Calculated properties

Task: estimate the r2SCAN+D4 result for I1 Sb1 Se1 (space group P3m1, No. 156).
Answer: density 5.46 g/cm³
As measured, I1 Sb1 Se1 (Pnma) has a density of 5.8 g/cm³ (single crystal).

Task: estimate the DD-r2SCANH result for grossite (CaAl4O7).
Answer: excess of the least direct gap over the band gap by DD-r2SCANH 0.00 eV

Task: estimate the HSE06 result for alpha-Li3Sb.
Answer: volume 19.5 Å³ per atom
Experiment gives Li3Sb (P63/mmc) a volume of 19.88 Å³/atom (diffraction).

Task: estimate the r2SCAN result for Th2CN (space group I41/amd).
Answer: density 11.06 g/cm³, energy above competing phases -4 meV/atom, cohesive energy 7.17 eV/atom and states at Fermi level 0.33 per eV per atom

Task: estimate the r2SCAN, for the best-conducting or the mean polarisation result for N6 Th1 (space group P6_3/m, No. 176) (remark: above a zero of ε1 at 0.44 eV that is too damped to count).
Answer: energy of the lowest plasmon for the best-conducting or the mean polarisation 3.31 eV

Task: estimate the r2SCAN result for Ga2 O11 Si4 (space group P-1, No. 2).
Answer: volume 11.2 Å³ per atom

Task: estimate the linear response in PBEsol result for H1 Hf1 (space group P4_2/mmc, No. 131).
Answer: electron-phonon coupling λ 0.32

Q: What does r2SCAN+rVV10 give for C1 I3 Mg1 N1 S1 (space group Pmn2_1, No. 31)?
A: The magnetic moment is 0.00 μB per atom.